Computed values

ZrAlYO5 in Amm2, #38, under an applied pressure of 6 GPa by DFT (r2SCAN) → volume 13.0 Å³ per atom
Cu3TaSe4 in P-43m by r²SCAN+rVV10 → volume 22.1 Å³ per atom
Co2Mn in P-3m1, #164 by DFT (PBEsol) → volume 10.1 Å³ per atom
ordered AlAs0.5Sb0.5 in P3m1, #156 by PET-MAD-S 1.6 (machine-learned potential) → volume 26.2 Å³ per atom
PbGe in P63mc, #186 by SevenNet-l3i5 (machine-learned potential) → volume 33.4 Å³ per atom
Ru3LaSi2 in P6/mmm, #191 by DFT (PBE) → volume 16.9 Å³ per atom [experiment: Ru3LaSi2 (P63/m): volume = 16.55 Å³/atom (diffraction)]
GdGaO3 (gadolinium orthogallate) in C2/m, #12 by SevenNet-l3i5 (machine-learned potential) → volume 14.1 Å³ per atom
GaInNAs in P3m1, #156 by DFT (PBE) → volume 19.8 Å³ per atom
PtCoRuSi6 in P3m1, #156 by DFT (PBE) → volume 14.7 Å³ per atom
EuSr3Si8 in R32, #155 by DFT (PBE) → volume 23.2 Å³ per atom
InZn2AgSe4 in I-42m, #121 by DFT (PBE) → volume 26.1 Å³ per atom
AlPtCoTi in P4mm, #99 by SCAN → volume 13.4 Å³ per atom
ordered Ge0.25Si0.75O2 in C2, #5, +2% biaxial strain parallel to (001) by DFT (PBEsol) → volume 15.4 Å³ per atom
Na4AgF3Br2 in Immm, -2% uniaxial strain along [010] by PET-MAD-S 1.6+D3(BJ) (machine-learned potential) → volume 17.6 Å³ per atom
ordered Cd0.5Zn0.5S in P3m1, #156, +3% biaxial strain parallel to (10-10) by DFT (PBEsol) → volume 22.6 Å³ per atom
HfZrN2 in P4/mmm, -1.5% uniaxial strain along [110] by SevenNet-l3i5 (machine-learned potential) → volume 11.9 Å³ per atom